Computed values

optB88-vdW predicts that rhombohedral BiFeO₃ has a Fe spin moment of 3.45 μB. When BiFeO3 (R3c) is measured, the ordered moment is 3.9 μB (for Fe, give or take 0.2, including the spin that spreads onto neighbouring oxygen, at 5 K, by inelastic neutron scattering, on a single crystal). HSE06+D3 gives RbFeMo₂O₈ [P3̄m1] (remark: D3 may have made this false) a Fe spin moment of 4.07 μB. When RbFeMo2O8 (P-3) is measured, the ordered moment is 3.9 μB (for Fe, 2 K, neutron diffraction). revPBE predicts that neodymium orthoferrite (NdFeO₃) (remark: 4f moments left out) has a Fe spin moment of 3.61 μB. Measurements on it find an ordered moment of 4.57 μB (orthorhombic perovskite, powder, for Fe, neutron diffraction). r2SCAN0 gives β-FeSe [P4/nmm] a Fe spin moment of 3.45 μB.